How well do first-principles methods describe InP3O9 (Cc)?

Volume. Calculations give 13.92 Å³/atom with DFT (PBE), 13.99 Å³/atom with MACE-MPA-0 (machine-learned potential), 13.44 Å³/atom with MACE-MPA-0+D3(BJ) (machine-learned potential), 12.98 Å³/atom with PBE+D3, 12.78 Å³/atom with DFT-LDA, 13.02 Å³/atom with PET-OMAD-S+D3(BJ) (machine-learned potential), 12.96 Å³/atom with r²SCAN+rVV10, 13.6 Å³/atom with HSE06 hybrid DFT, 13.31 Å³/atom with r2SCAN meta-GGA and 13.91 Å³/atom with SevenNet-0 (machine-learned potential). Measurements give 13.12 Å³/atom (diffraction).

Density. Calculations give 3.47 g/cm³ with r²SCAN+rVV10, 3.37 g/cm³ with r2SCAN meta-GGA, 3.3 g/cm³ with HSE06 hybrid DFT and 3.227 g/cm³ with DFT (PBE). Measurements give 3.44 g/cm³ (monoclinic, calculated from lattice parameters) and 3.41 g/cm³ (monoclinic, experimental density).